First-principles data

Crystal	Symmetry	System	Method	Remark	Calculated lowest direct band-gap energy E$_{dir}$ [eV]	experiment
GaAlAs$_2$(100)	Pmn2$_1$	t$_{film}$ = 10.1 Å	HSE06@PBE	-	1.437	-
zinc-blende InAs(110)	F$\bar{4}$3m	t$_{film}$ = 8.6 Å	HSE	-	1.526	bulk InAs (zincblende, F-43m): band gap = 0.35 eV (298 K, direct)
ZrGeTe$_4$(110)	Cmc2$_1$	t$_{film}$ = 11.6 Å	r²SCAN	-	0.669	-
AlTaO$_4$	C2/m	-	PBE0@PBE	-	6.941	-
rock-salt ZnO(110)	-	t$_{film}$ = 9.1 Å	HSE	-	1.565	bulk ZnO (P63mc): band gap = 3.37 eV (powder, 10 K, photoluminescence)
Sb$_2$S$_3$	Pnma	2D sheet, N = 2 layers	r²SCAN+D4	-	1.593	bulk Sb2S3 (Pnma): smallest direct gap = 1.72 eV (single crystal, direct, optical absorption)
BaGa$_2$As$_2$	P2$_1$/c	-	HSE06@PBE	-	1.881	-
Mg2ZnS3	P-3m1	(11-20) surface, 5.4 Å film	HSE06@PBE	doubtful: the step to a band edge, which was taken from another method's bands, may not hold here	1.384	-
3R-MoS$_2$	R3m	2D sheet, 1L	LDA	-	1.783	-
CdHgSSe	P3m1	-	HSE	-	0.885	-
1T-HfS2	P-3m1	sheet, 4 layers	PBE0@PBE	-	3.568	-
hexagonal Lu$_2$O$_3$(10$\bar{1}$1)	-	t$_{film}$ = 8.1 Å	HSEsol	-	4.824	bulk Lu2O3 (cubic, Ia-3): band gap = 5.8 eV